spinel ZnIn2O4 [Fd-3m] by DFT-r2SCAN => atomic volume 12.7 Å3/atom
ZrTiS$_{4}$ (zirconium titanium sulfide) [P-3m1, trigonal], +3% biaxial strain in the (0001) plane by PBE+D3(BJ) => atomic volume 20.8 Å3/atom
Ir-Sn compound IrSn$_{2}$ [Fm-3m, cubic] by DFT-r2SCAN => atomic volume 21.4 Å3/atom [lab value: volume 21.22 Å³/atom (diffraction)]
Ag4FCl3 [P4/mmm], -1% biaxial strain in the (110) plane by SevenNet-0 (machine-learned potential) => atomic volume 20.8 Å3/atom
Cd$_{3}$HgTe$_{4}$ (cadmium mercury telluride) [Pm, monoclinic], +1.5% uniaxial strain along [010] by DFT-PBE => atomic volume 36.3 Å3/atom
hafnium titanate (HfTiO$_{4}$) [C2/m, monoclinic], +1.2% biaxial strain in the (001) plane by DFT-PBEsol => atomic volume 12.7 Å3/atom
Lu-Ni-Zn compound LuNiZn [Pnma, orthorhombic] by DFT-PBE => atomic volume 16.9 Å3/atom
LaRuFe$_{2}$O$_{6}$ (lanthanum ruthenium iron oxide) [R3, rhombohedral] by SevenNet-l3i5 (machine-learned potential) => atomic volume 12.1 Å3/atom
Zr$_{3}$Ti$_{3}$In$_{2}$C$_{2}$ (zirconium titanium indium carbide) [P4mm, tetragonal] by SevenNet-l3i5 (machine-learned potential) => atomic volume 17.3 Å3/atom
tetragonal bismuth chloride oxide, at 6 GPa by DFT (LDA) => atomic volume 16.5 Å3/atom [lab value: BiOCl (P4/nmm) at ambient pressure: volume 18.49 Å³/atom (293 K, diffraction)]
Al3InO6 [Pc] by SevenNet-0+D3(BJ) (machine-learned potential) => atomic volume 9.2 Å3/atom
scandium aluminate (ScAlO$_{3}$) [C2/m, monoclinic], +1.6% biaxial strain in the (001) plane by DFT-PBE => atomic volume 11.8 Å3/atom [lab value: unstrained ScAlO3 (Pnma): volume 9.30 Å³/atom (283 K, diffraction)]